Calculated properties

According to r²SCAN+rVV10, the (10-17) surface of Sr3MgZnAs2Se2 (R3m) has a γ_surf of 0.56 J/m².
At the HSE06 level, marcasite-type RuSb2 (Pnnm) shows a theoretical smallest direct band-gap energy E_g,dir of 0.90 eV. In experiments on it, the smallest direct gap is 0.79 eV (orthorhombic marcasite-type, single crystal, along c, infrared reflectivity).